Simulation summary

Q: What does r2SCAN0 give for AsGa (uniaxially strained by -0.8% along [110])?
A: The calculated Eg is 1.90 eV.
Experimentally, unstrained AsGa (F-43m) has a band gap of 1.5 eV (300 K).

Task: estimate the LDA result for Co2Ni3Pd (P3m1, no. 156).
Answer: density of electronic states g(E) within roughly 0.2 eV on either side of the Fermi level 1.238 states/eV per atom, spin polarization ratio near the Fermi energy -72.20 % and maximum local spin moment 1.714 μ_B

Q: What does PBE give for NiO (F-43m, no. 216)?
A: The density of electronic states g(E) within roughly 0.2 eV on either side of the Fermi level is 0.920 states/eV per atom, the average electron speed at the Fermi level is 2.716 10⁵ m/s, the spin polarization ratio near the Fermi energy is -40.34 % and the maximum local spin moment is 1.330 μ_B.
In experiments on NiO (Fm-3m), the ordered moment is 2.2 μB (for Ni, 300 K, magnetic X-ray scattering).

Task: estimate the LDA result for Re2Ta (I4/mmm, no. 139).
Answer: calculated Eg 0.00 eV